Calculated properties

[MACE-MPA-0 (machine-learned potential)] tungsten disulfide (WS2), isolated sheet, +3% uniaxial strain along a shortest lattice vector (remark: without LO-TO splitting): maximum zone-center phonon frequency (no LO-TO splitting) = 413 cm^-1
[MACE-MPA-0 (machine-learned potential)] AlSiGeNbO8 in I-4m2, no. 119 (remark: without LO-TO splitting): maximum zone-center phonon frequency (no LO-TO splitting) = 957 cm^-1
[GGA-PBE] theta-tantalum nitride in P-6m2, no. 187, +2.4% uniaxial strain along [0001] (remark: without LO-TO splitting): maximum zone-center phonon frequency (no LO-TO splitting) = 490 cm^-1
[MACE-MPA-0 (machine-learned potential)] Al4P2BiSb in Pmm2, no. 25 (remark: without LO-TO splitting): maximum zone-center phonon frequency (no LO-TO splitting) = 364 cm^-1
[GGA-PBEsol] WZ gallium arsenide, +3.6% uniaxial strain along [0001], other dimensions held (remark: without LO-TO splitting): maximum zone-center phonon frequency (no LO-TO splitting) = 256 cm^-1 [measured: GaAs (P63mc): highest zone-centre phonon 267 cm⁻¹ (nanostructure, Raman scattering at room temperature)]
[GGA-PBE] CdSb2 in Pna21, no. 33 (remark: without LO-TO splitting): maximum zone-center phonon frequency (no LO-TO splitting) = 174 cm^-1
[GGA-PBEsol] Pb2ZrSnO6 in Amm2 (remark: without LO-TO splitting): maximum zone-center phonon frequency (no LO-TO splitting) = 719 cm^-1
[PBE+D3(BJ)] MoSeTe in P63mc, no. 186, +1.6% biaxial strain in the (0001) plane, other dimensions held (remark: without LO-TO splitting): maximum zone-center phonon frequency (no LO-TO splitting) = 317 cm^-1
[PBE+D3] InGa2P2Sb in P3m1, no. 156 (remark: without LO-TO splitting): maximum zone-center phonon frequency (no LO-TO splitting) = 328 cm^-1
[r²SCAN] BaGaGeH in P3m1, +4.5% biaxial strain in the (11-20) plane, other dimensions held (remark: without LO-TO splitting): maximum zone-center phonon frequency (no LO-TO splitting) = 1110 cm^-1
[PET-OMat-S (machine-learned potential)] Sb3Fe2AlO9 in Cmmm (remark: without LO-TO splitting): maximum zone-center phonon frequency (no LO-TO splitting) = 765 cm^-1
[PET-OMat-S (machine-learned potential)] chalcopyrite zinc germanium arsenide, +1.5% uniaxial strain along [001] (remark: without LO-TO splitting): maximum zone-center phonon frequency (no LO-TO splitting) = 255 cm^-1 [measured: unstrained ZnGeAs2 (I-42d): highest zone-centre phonon 276 cm⁻¹ (room-temperature micro-Raman)]
[CHGNet 0.3.0+D3(BJ) (machine-learned potential)] ordered AlTe0.25Se0.5S0.25, isolated sheet, +1.5% biaxial strain in its plane (remark: without LO-TO splitting): maximum zone-center phonon frequency (no LO-TO splitting) = 387 cm^-1
[GGA-PBE] hcp cobalt (remark: without LO-TO splitting): maximum zone-center phonon frequency (no LO-TO splitting) = 233 cm^-1
[GGA-PBEsol] ScCu2GaO4 in P-3m1, no. 164, +1.6% uniaxial strain along [0001] (remark: without LO-TO splitting): maximum zone-center phonon frequency (no LO-TO splitting) = 717 cm^-1
[LDA] Ru3RhN in Pm-3m, no. 221 (remark: without LO-TO splitting): maximum zone-center phonon frequency (no LO-TO splitting) = 436 cm^-1